First-principles data

Compound, Space group, System, Method, Result, experimental value
Na6CdGe2, C2/m, "Sb_Cd defect, substitution level 1/4", SG4, density of states within about 0.4 eV of the Fermi level 0.297 states/eV per atom, -
MoTe2, P63mc, "sheet, 1 layer", r2SCAN+rVV10, electron affinity 3.90 eV, "MoTe2 (P63/mmc): electron affinity = 4.14 eV (film, 5.6 nm, UPS valence edge combined with the Tauc gap)"
NiCuSn6, R-3, "(11-20)-oriented surface, film thickness 9.3 Å", DFT (LDA), work function 4.38 eV, -
CuGeAsS, R3m, "Ga_Ge defect, substitution level 1/13", DFT (PBEsol), substitution energy -0.73 eV, -